Hf4TiV (Amm2, No. 38)
functional: r2SCAN
ΔEf: 0.08 eV/atom

CrGeF4 (C2/c), at 3 GPa
functional: PBEsol+DMFT
maximum long-time d-shell magnetic moment in the paramagnetic phase: 3.935 Bohr magnetons
max. d-shell μ_inst: 3.960 Bohr magnetons

K2CaTiSe4 (P1)
functional: PET-OMat-S (machine-learned potential)
incompressibility: 29 GPa

In2Cu2BiSb (P-4m2, No. 115), under an applied pressure of 4 GPa
functional: r2SCAN
unit-cell edge length a: 4.530 Å
c: 6.373 Å
theoretical density: 8.729 g/cm3
average distance from each atom to its closest neighbor: 2.754 Å
distance from indium to the closest atom in its first coordination shell: 2.722 Å
maximum first-shell bond length around indium: 3.203 Å

Mn6Bi2P (P-62m)
functional: PBEsol
remark: doubtful: it relaxed to a cell whose proportions differ from the given one's by over 8%
mean atomic volume: 15.1 Å^3/atom

SmScSi (I4/mmm, No. 139), lattice parameters set to LuScSi values
functional: PBEsol
calculated band-gap energy: 0.00 eV

Ti6Ga2O (Fm-3m, No. 225)
functional: PBEsol
shear modulus (VRH average): 58.55 GPa
E_Hill: 155.2 GPa
stiffness matrix element C11: 185.1 GPa
stiffness matrix element C12: 130.0 GPa
stiffness matrix element C44: 96.48 GPa
isotropic Poisson ratio (VRH): 0.326

Ga4Al2As3Sb3 (P3m1), -1.5% biaxial strain in the (0001) plane
functional: r2SCAN
relative change in the (0001) interplanar spacing: 0.655 %

Tl2NbO3F (I4mm, No. 107), -1.5% strain along [100], no Poisson relaxation
functional: PET-OMat-S (machine-learned potential)
E(ε) − E(0): 1.866 meV per atom
uniaxial stress (+ tensile, − compressive): -2.225 GPa

Ca6Mg2CN (P4/mmm, No. 123), under an applied pressure of 0.5 GPa
functional: r2SCAN
mean atomic volume: 26.0 Å^3/atom

YSO (Cm, No. 8)
functional: HSE06
average first-shell bond length around the O site: 2.215 Å

HfIrAu (Cmcm, No. 63)
functional: rev-vdW-DF2
ΔEf: -0.65 eV/atom

Ca2AlNbO6 (C2/m, No. 12)
functional: r2SCAN
ΔEf: -3.33 eV/atom

Cs3NbO4 (Imm2, No. 44), (001) biaxial strain, ε = +0.75%
functional: r2SCAN
E(ε) − E(0): 0.251 meV per atom
mean biaxial stress (tension positive): 0.325 GPa

CoPt4Ni3Si4 (Pm, No. 6), (001) biaxial strain, ε = +1.5%
functional: PBEsol
mean atomic volume: 12.7 Å^3/atom

AuNi8CuSn2 (P3m1)
functional: AM05
remark: doubtful: it includes the strain energy of another functional's geometry
ΔEf: -0.06 eV/atom

Sc4Pt2AuNi (R-3m, No. 166), under an applied pressure of 8 GPa
functional: r2SCAN
mean atomic volume: 16.8 Å^3/atom

Zr6ZnSb2 (P-62m, No. 189), under an applied pressure of 3 GPa
functional: PBEsol
mean atomic volume: 20.8 Å^3/atom

Rh6NiPt (Cmmm, No. 65)
functional: r2SCAN
magnetic moment per atom: 0.31 μB/atom

NbPtTe4 (P2/m)
functional: PBEsol
density of states within about 0.2 eV of the Fermi energy: 0.640 states/eV per atom

BeSe (P63/mmc), at 8 GPa
functional: GLLB-SC
hole eff. mass (directional harmonic avg.): 0.404 m_e

wolframite-type magnesium wolframate, (001) biaxial strain, ε = -0.5%
functional: mTASK
calculated minimum direct energy gap: 4.552 eV
experiment: unstrained MgWO4 (wolframite, monoclinic, P2/c): band gap 4.06 eV

TaNiPt (C2/m), at 1.5 GPa
functional: r2SCAN
remark: doubtful: the average over energy may be far from the value at the Fermi level itself, and can even change the other way
density of states within about 0.4 eV of the Fermi energy: 0.407 states/eV per atom

wolframite-type nickel(II) molybdate
functional: r2SCAN
unit-cell edge length a: 4.572 Å
lattice parameter b: 5.668 Å
c: 4.865 Å
theoretical density: 5.760 g/cm3
average distance from each atom to its closest neighbor: 1.864 Å
β angle of the conventional unit cell: 90.84 degrees

LiYCu4 (F-43m, No. 216)
functional: PBEsol
incompressibility: 97 GPa

CaZn2O3 (P3m1), at 6 GPa
functional: PBEsol
remark: doubtful
hole eff. mass (directional harmonic avg.): 1.163 m_e

Fe9O10 (P-1, No. 2)
functional: r2SCAN
remark: not the ground state
ΔEf: -1.37 eV/atom

Cd5CrNi2O8 (P4/mmm, No. 123)
functional: PBEsol
density of states within about 0.4 eV of the Fermi energy: 0.397 states/eV per atom
DOS spin polarization near EF: -20.17 %
shear modulus (VRH average): 38.77 GPa
E_Hill: 106.8 GPa
stiffness matrix element C11: 243.8 GPa
stiffness matrix element C12: 156.9 GPa

Cu3AsS4 (P-43m), +3% uniaxial strain along [001]
functional: r2SCAN+D4
density of states within about 0.2 eV of the Fermi energy: 0.283 states/eV per atom

LiMgPdSn-type MnFeCoGa, +1.5% (001) biaxial strain, out-of-plane dimension fixed
functional: OFR2
magnetic moment per atom: 1.35 μB/atom
experiment: unstrained MnFeCoGa (F-43m): saturation moment per atom 0.8 μB (5 K, SQUID magnetometry)

SiGeS4 (I-4, No. 82), (100) biaxial strain, ε = -3%
functional: HSE12s
calculated band-gap energy: 3.70 eV

BaMgAg2Ta2O8 (P-3, No. 147)
functional: SevenNet-0 (machine-learned potential)
stiffness matrix element C44: 21.12 GPa
isotropic Poisson ratio (VRH): 0.393
longitudinal sound velocity vl (polycrystalline): 3.798 km s⁻¹
transverse sound velocity vt of the polycrystalline aggregate: 1.595 km s⁻¹
θD^el: 216.0 K